First-principles data

With DFT-r2SCAN, we obtain for orthorhombic NbFeNiRu [No. 47] a volume of 13.3 Å³/atom. With r2SCAN+rVV10, we obtain for TaNiTe2 [P3m1] a volume of 23.9 Å³/atom. Calculations on Na2Li2RhO4 [C2/m] with DFT-r2SCAN yield a volume of 11.0 Å³/atom. Calculations on monoclinic Rb<sub>2</sub>SmYSe<sub>4</sub> [No. 10] with r2SCAN+rVV10 yield a volume of 30.7 Å³/atom. Calculations on monoclinic ZrCo<sub>3</sub>Si<sub>2</sub> [No. 12] with DFT-r2SCAN yield a volume of 12.8 Å³/atom. Calculations on TlBaPuCl6 [P-31c] with r2SCAN+rVV10 yield a volume of 34.4 Å³/atom. Calculations on YOBr [R-3m] with r2SCAN+rVV10 yield a volume of 20.8 Å³/atom. Calculations on orthorhombic Ni<sub>5</sub>Sb [No. 65] with DFT-r2SCAN yield a volume of 11.9 Å³/atom. With r2SCAN+rVV10, we obtain for rhombohedral Tl<sub>3</sub>Ce<sub>3</sub>PaSe<sub>8</sub> [No. 166] a volume of 32.7 Å³/atom. Calculations on cubic Ba<sub>3</sub>Rh<sub>4</sub>In<sub>4</sub> [No. 217] with DFT-r2SCAN yield a volume of 25.8 Å³/atom. With DFT-r2SCAN, we obtain for LaZn7 [Immm] a volume of 17.5 Å³/atom. Calculations on MgRh2IrO6 [R3] with DFT-r2SCAN yield a volume of 10.5 Å³/atom. Calculations on orthorhombic Hf<sub>7</sub>As<sub>2</sub>P<sub>2</sub> [No. 44] with DFT-r2SCAN yield a volume of 18.7 Å³/atom. With r2SCAN+rVV10, we obtain for monoclinic Sr<sub>2</sub>Cu<sub>2</sub>NpSe<sub>5</sub> [No. 12] a volume of 24.1 Å³/atom. With DFT-r2SCAN, we obtain for cubic MnRuIrAl [No. 216] a volume of 13.4 Å³/atom. Calculations on Ca2GaGeAs [P21/m] with r2SCAN+rVV10 yield a volume of 25.5 Å³/atom. Calculations on rhombohedral K<sub>4</sub>AtO<sub>6</sub> [No. 167] with DFT-r2SCAN yield a volume of 18.5 Å³/atom. In experiments on Cu2FeGeS4 (I-42m), the volume is 18.63 Å³/atom (diffraction). With DFT-r2SCAN, we obtain for tetragonal Cu<sub>2</sub>FeGeS<sub>4</sub> [No. 121] a volume of 18.4 Å³/atom. Calculations on orthorhombic LaPd<sub>4</sub>Zn [No. 65] with DFT-r2SCAN yield a volume of 18.1 Å³/atom. Calculations on orthorhombic ZrTi<sub>2</sub>Cu [No. 71] with DFT-r2SCAN yield a volume of 17.4 Å³/atom. Calculations on monoclinic CsCo<sub>2</sub>Cl<sub>6</sub> [No. 12] with r2SCAN+U+rVV10 yield a volume of 25.9 Å³/atom. With DFT-r2SCAN, we obtain for orthorhombic HfZrNiCu [No. 38] a volume of 16.7 Å³/atom. Calculations on monoclinic Rb<sub>2</sub>AcUS<sub>4</sub> [No. 10] with r2SCAN+rVV10 yield a volume of 30.6 Å³/atom. Measurements on ScAuSi (P-6m2) find a volume of 17.42 Å³/atom (diffraction). Calculations on hexagonal ScAuSi [No. 187] with DFT-r2SCAN yield a volume of 17.7 Å³/atom.